{"formula": "NaFeAs", "sg": "P4/nmm", "case": "(100) surface, 7.7 Å film", "xc": "LDA", "remark": "doubtful", "average DOS within approximately ±0.2 eV of the Fermi level [states/eV per atom]": 1.214}
{"formula": "trigonal SnSi2Ge3(11-20) surface", "sg": "No. 156", "case": "4.0 Å slab, dangling bonds saturated with H", "xc": "PET-OMat-S (machine-learned potential)", "surface energy referenced to the bulk and molecular H2 [J/m2]": 0.149}
{"formula": "orthorhombic TlYBr4(010) surface", "sg": "No. 65", "case": "slab thickness = 10.5 Å", "xc": "HSE06@PBE", "valence band maximum below the vacuum level [eV]": 7.3}
{"formula": "trigonal PtPd3Te4(10-10) surface", "sg": "No. 164", "case": "slab thickness = 10.8 Å", "xc": "PBEsol", "nearest-neighbor distance averaged over all atoms [Å]": 2.729, "extent of the slab's atomic coordinates along the surface normal [Å]": 9.390, "closest atom–atom distance [Å]": 2.708}
{"formula": "orthorhombic SrBaF2I2", "sg": "No. 74", "xc": "LDA (VWN)", "calculated energy gap [eV]": 3.9}
{"formula": "orthorhombic Si2C", "sg": "No. 44", "xc": "PBE", "cell parameter a [Å]": 3.231, "unit-cell edge length b [Å]": 10.14, "unit-cell parameter c [Å]": 4.807, "calculated density [g/cc]": 2.874, "nearest-neighbor distance averaged over all atoms [Å]": 1.989, "closest atom–atom distance [Å]": 1.925}
{"formula": "orthorhombic TaScB4", "sg": "No. 47", "case": "neutral missing Sc atom, 24-atom cell, μi = μi(pure element)", "xc": "LDA", "remark": "doubtful: it includes the strain energy of another functional's geometry", "formation energy [eV]": 5.6}
{"formula": "trigonal NiCo2Si6(10-10) surface", "sg": "No. 164", "case": "slab thickness = 6.5 Å", "xc": "PBEsol", "nearest-neighbor distance averaged over all atoms [Å]": 2.264, "extent of the slab's atomic coordinates along the surface normal [Å]": 5.351, "closest atom–atom distance [Å]": 2.249}
{"formula": "cubic MgNi(110) surface", "sg": "No. 221", "case": "slab thickness = 8.5 Å", "xc": "r2SCAN+rVV10", "remark": "doubtful: it includes the strain energy of another functional's geometry", "surface energy [J/m2]": 1.5}
{"formula": "monoclinic Al4GaInN6", "sg": "No. 6", "xc": "PBE", "average distance from Ga to its 4 nearest neighbors [Å]": 1.982, "average distance from In to its 4 nearest neighbors [Å]": 2.122}
{"formula": "monoclinic SiGe", "sg": "No. 8", "xc": "LDA", "cell parameter a [Å]": 14.48, "unit-cell edge length b [Å]": 3.883, "unit-cell parameter c [Å]": 9.285}
{"formula": "Ti2GaAs3", "sg": "P-6m2", "case": "Cd substituting for Ga, 1 in 4", "xc": "PBE", "cell parameter a [Å]": 3.647, "unit-cell parameter c [Å]": 10.05, "⟨d⟩ from the doped site to its 6 NNs [Å]": 2.914, "per-atom volume change ΔV/V0 [%]": -1.373}
{"formula": "orthorhombic AlGaInN3", "sg": "No. 44", "xc": "HSE06@PBE", "calculated largest energy gap near the Fermi level [eV]": 2.337, "calculated gap between the highest occupied and lowest unoccupied levels [eV]": 2.337}
{"formula": "CrTe", "case": "(10-10) slab, approx. thickness 10 Å, S instead of the outermost Te", "xc": "r2SCAN+rVV10", "average DOS within approximately ±0.2 eV of the Fermi level [states/eV per atom]": 0.333, "spin polarization ratio near the Fermi energy [%]": 94.71, "largest local spin magnetic moment μ_spin [Bohr magnetons]": 3.941}
{"formula": "MnPtSb", "sg": "F-43m", "case": "(110) surface, 4.3 Å film", "xc": "PBEsol", "surface energy [J/m2]": 1.2}
{"formula": "rhombohedral Zn4Mg3O7", "sg": "No. 160", "case": "neutral missing Zn atom (site 2 of 4), 42-site supercell", "xc": "PBE", "mean outward relaxation of the nearest neighbours around the defect [Å]": 0.255, "largest displacement of a host atom [Å]": 0.256}
{"formula": "cubic TiCsF3", "sg": "No. 221", "xc": "vdW-DF-cx", "largest local spin magnetic moment μ_spin [Bohr magnetons]": 1.724}
{"formula": "Ag", "case": "(0001) film, about 7 Å thick, with Co for the outermost Ag", "xc": "PBEsol", "WF [eV]": 4.5}
{"formula": "stannite SnMnCu2S4", "sg": "No. 121", "experiment": "ordered moment = 4.28 μB (single crystal, for Mn, 2 K, single-crystal neutron diffraction)", "xc": "revTPSS", "average DOS within approximately ±0.4 eV of the Fermi level [states/eV per atom]": 0.121, "spin polarization ratio near the Fermi energy [%]": 11.23, "largest local spin magnetic moment μ_spin [Bohr magnetons]": 4.217}
{"formula": "orthorhombic NiSi", "sg": "No. 59", "experiment": "a = 3.027 Å (powder XRD, on the paper's own axes); NiSi (B31 (MnP type), Pnma): density = 5.86 g/cm³", "xc": "PBEsol", "cell parameter a [Å]": 2.962, "unit-cell edge length b [Å]": 3.257, "unit-cell parameter c [Å]": 4.682, "calculated density [g/cc]": 6.380, "nearest-neighbor distance averaged over all atoms [Å]": 2.338, "closest atom–atom distance [Å]": 2.338}
{"formula": "trigonal NbZr2N3(10-10) surface", "sg": "No. 164", "case": "slab thickness = 11.1 Å", "xc": "PET-OMat-S (machine-learned potential)", "surface energy [J/m2]": 2.2}
{"formula": "trigonal V3Nb2TaN6", "sg": "No. 157", "xc": "PET-MAD-S 1.6 (machine-learned potential)", "mean atomic volume [Å³/atom]": 12}
{"formula": "low quartz (SiO2)", "case": "(0001) surface plane, slab thickness = 5.5 Å", "experiment": "bulk SiO2 (P42/mnm): optical gap = 8.75 eV (single crystal, 290 K, optical absorption threshold)", "xc": "PBE", "calculated minimum direct energy gap [eV]": 3.526}
{"formula": "trigonal In6PAs3Sb2", "sg": "No. 156", "xc": "PET-OMat-S (machine-learned potential)", "arithmetic mean of the Voigt and Reuss shear moduli [GPa]": 17.53, "Young's modulus (Voigt–Reuss–Hill average) [GPa]": 47.28, "C11 [GPa]": 77.36, "C12 [GPa]": 35.99, "C13 [GPa]": 43.36, "C33 [GPa]": 68.09}
{"formula": "WTe2", "case": "sheet, under +1% of biaxial strain in its plane", "xc": "HSE06", "calculated largest energy gap near the Fermi level [eV]": 1.528, "calculated gap between the highest occupied and lowest unoccupied levels [eV]": 1.528}
{"formula": "orthorhombic ZrAs2", "sg": "No. 62", "case": "P incorporated on the As sublattice (7-fold site), substituted fraction x = 1/16", "xc": "PBE", "average DOS within approximately ±0.4 eV of the Fermi level [states/eV per atom]": 0.190}
{"formula": "Sn2Se3S", "case": "Al incorporated on the Sn sublattice (next to 6 Se) in a sheet, substituted fraction x = 1/12", "xc": "PBE", "cell parameter a [Å]": 7.586, "distance between the outermost atomic planes [Å]": 3.243, "⟨d⟩ from the doped site to its 6 NNs [Å]": 2.609, "relative variation of the area per atom [%]": -1.697}
{"formula": "rutile TiO2", "sg": "No. 136", "experiment": "volume = 10.41 Å³/atom (diffraction)", "xc": "SevenNet-l3i5 (machine-learned potential)", "mean atomic volume [Å³/atom]": 11}
{"formula": "Ba2ZrSnO6", "sg": "Fm-3m", "case": "neutral O vacancy, 40-atom cell", "xc": "PBEsol", "mean outward relaxation of the nearest neighbours around the defect [Å]": -0.127, "largest displacement of a host atom [Å]": 0.387}
{"formula": "ZnSe", "sg": "I-4m2", "case": "neutral H interstitial, under +1.2% of biaxial strain in the (001) plane, 32-atom cell", "experiment": "undoped ZnSe (F-43m): band gap = 2.58 eV (298 K, direct)", "xc": "WC", "calculated largest energy gap near the Fermi level [eV]": 1.154, "calculated gap between the highest occupied and lowest unoccupied levels [eV]": 0.000}
{"formula": "CsICl2", "sg": "R-3m", "xc": "HSE06@PBE", "calculated minimum direct energy gap [eV]": 3.546}
{"formula": "rhombohedral Bi2Se3", "sg": "No. 166", "case": "isolated sheet, 3-layer slab", "xc": "HSE06@PBE", "electron affinity (EA) [eV]": 4.9}